Simulation summary

We ran r2SCAN on La2TiPt4Sn3 (P-4m2) and found that its average Bader charge of La is 1.62 e, its average Bader charge of Ti is 1.38 e, its average Bader charge of Pt is -1.48 e and its average Bader charge of Sn is 0.44 e.
When Nd2US5 (Pnma) is calculated with r2SCAN, the effective valence band density of states (300 K) is 9.6e+19 cm^-3, the VB1–VB2 splitting in the spin channel of the VBM is 0.00 eV and the energy offset to the valence-band maximum of the other spin channel is 1.09 eV.
We ran r2SCAN on Sr2CaPd3As4 (P-4m2) and found that its real dielectric function ε_1(633 nm) is -0.88 and its imaginary relative permittivity (2nk) at 633 nm is 6.0.
We ran r2SCAN+rVV10 on Sr2HgUS5 (Cmc21) and found that its average volume of strontium atoms by Bader partitioning is 19.0 Å3, its average volume of mercury atoms by Bader partitioning is 22.7 Å3, its average volume of uranium atoms by Bader partitioning is 19.5 Å3 and its average volume of sulfur atoms by Bader partitioning is 28.2 Å3.
We ran r2SCAN+rVV10 on PuSe2Cl4 (P-1) and found that its occupation n_6d per Pu atom is 2.0, its occupation n_5f per Pu atom is 4.9, its Pu 5f-band center vs. E_F (occupied states) is -1.61 eV, its occupation n_4p per Se atom is 3.9, its Se 4p-band center vs. E_F (occupied states) is -3.29 eV and its occupation n_3p per Cl atom is 5.3.
We ran r2SCAN+rVV10 on PdRh2Te6 (C2/m) and found that its occupation n_4d per Pd atom is 9.1, its Pd 4d-band center vs. E_F (occupied states) is -3.94 eV, its occupation n_4d per Rh atom is 8.3, its Rh 4d-band center vs. E_F (occupied states) is -3.02 eV, its occupation n_5s per Te atom is 1.8 and its Te 5s-band center vs. E_F (occupied states) is -11.97 eV.
When the 119Sn Mössbauer spectrum of Pd8Sn2Se (C2/m) is calculated with r2SCAN, the Sn Mössbauer isomer shift with respect to CaSnO3 or SnO2 is 1.48 mm/s, the QS(Sn) is 0.55 mm/s, the main component V_zz of the EFG tensor at Sn is -6.15 ×10²¹ V/m² and the η_Q(Sn) is 0.69.
As measured, Sr2Mn2O5 (Pbam) has an ordered moment of 3.44 μB (for Mn, 20 K, neutron powder diffraction). When Sr2Mn2O5 (Pbam) is calculated with r2SCAN+U, the maximum spin moment within an atomic sphere is 3.19 μ_B and the altermagnetic stabilisation energy, min E_other − min E_AM is -115 meV per magnetic atom.
When YCu2Al2 (I4/mmm) is calculated with r2SCAN, the main component V_zz of the EFG tensor at Y is 4.55 ×10²¹ V/m², the η_Q(Y) is 0.00, the main component V_zz of the EFG tensor at Cu is -0.37 ×10²¹ V/m², the η_Q(Cu) is 0.00, the Cu quadrupolar coupling constant C_Q (absolute value) is 1.95 MHz and the highest ν_NQR(Cu) is 0.973 MHz.
When C16H14CdN4O2Se2 (P2_1/c) is calculated with r2SCAN+rVV10, the ΔE_f is -0.08 eV/atom.
We ran r2SCAN on Pr21Fe8C12Bi7 (Fm-3m) and found that its average volume of praseodymium atoms by Bader partitioning is 23.2 Å3, its average volume of iron atoms by Bader partitioning is 14.0 Å3, its average volume of carbon atoms by Bader partitioning is 15.1 Å3 and its average volume of bismuth atoms by Bader partitioning is 46.4 Å3.
When TiVRhIn (F-43m) is calculated with r2SCAN, the occupation n_3d per Ti atom is 2.8, the occupied Ti 3d band center relative to the valence band maximum is -2.37 eV, the occupation n_3d per V atom is 3.9, the occupied V 3d band center relative to the valence band maximum is -2.02 eV, the occupation n_4d per Rh atom is 8.3 and the occupied Rh 4d band center relative to the valence band maximum is -3.24 eV.
We ran r2SCAN on Sr2NiPt4Si3 (P-4m2) and found that its Sr 4d partial density of states at the Fermi level per eV per Sr atom is 0.36, its Ni 3d partial density of states at the Fermi level per eV per Ni atom is 0.89, its Pt 5d partial density of states at the Fermi level per eV per Pt atom is 0.34 and its Si 3p partial density of states at the Fermi level per eV per Si atom is 0.49.
When Pd6Ag5Al (Cmmm) is calculated with r2SCAN, the Drude plasma energy ħΩ_p is 5.44 eV, the rms Fermi velocity ⟨v_F²⟩^(1/2) is 9.75 ×10⁵ m/s, the figure of merit ρ_0λ is 16.6 ×10⁻¹⁶ Ω m², the minimum plasma frequency is 5.29 eV, the ω_p,max is 5.57 eV and the ρ × λ (best axis) is 16.1 ×10⁻¹⁶ Ω m².
We ran r2SCAN on Ni8GaGe2 (Immm) and found that its V/N is 11.6 Å³/atom.
When CsLa2AgS4 (Cmcm) is calculated with HSE06, the computed smallest valence-to-conduction band separation at the same k-point is 2.38 eV and the computed energy gap including spin-orbit interaction is 2.35 eV.
We ran r2SCAN on CaPt4Sn2 (P4_2/mnm) and found that its main component V_zz of the EFG tensor at Ca is -0.47 ×10²¹ V/m², its η_Q(Ca) is 0.84, its Ca quadrupolar coupling constant C_Q (absolute value) is 0.460 MHz, its highest ν_NQR(Ca) is 0.091 MHz, its main component V_zz of the EFG tensor at Sn is 14.9 ×10²¹ V/m² and its η_Q(Sn) is 0.11.
We ran r2SCAN on Mg6ZnSn (Amm2) and found that its DOS(E_F) is 0.36 per eV per atom.
We ran r2SCAN on Cd3Sc2Ge3O12 (Ia-3d) and found that its O quadrupolar coupling constant C_Q (absolute value) is 5.22 MHz and its highest ν_NQR(O) is 1.56 MHz.
When HfMn4Al (F-43m) is calculated with r2SCAN, the ΔE_f is -0.14 eV/atom.
When RhPdIn2 (P4/mmm) is calculated with r2SCAN, the average Bader charge of Rh is -0.71 e, the average Bader charge of Pd is -0.60 e and the average Bader charge of In is 0.65 e.
When CaIn2SnBr6 (R3) is calculated with r2SCAN+rVV10, the ab-plane hole mass is 1.3 m_0 and the effective hole mass along the crystallographic c axis is 2.2 m_0.
We ran r2SCAN+rVV10 on Cs2ThBr4Cl2 (C2/m) and found that its main component V_zz of the EFG tensor at Cs is -1.48 ×10²¹ V/m², its η_Q(Cs) is 0.63, its Cs quadrupolar coupling constant C_Q (absolute value) is 0.123 MHz, its highest ν_NQR(Cs) is 0.025 MHz, its main component V_zz of the EFG tensor at Th is -15.0 ×10²¹ V/m² and its η_Q(Th) is 0.41.
When La9Mg5Ni4 (P4/mmm) is calculated with r2SCAN, the average Bader charge of La is 0.89 e, the average Bader charge of Mg is -0.26 e and the average Bader charge of Ni is -1.69 e.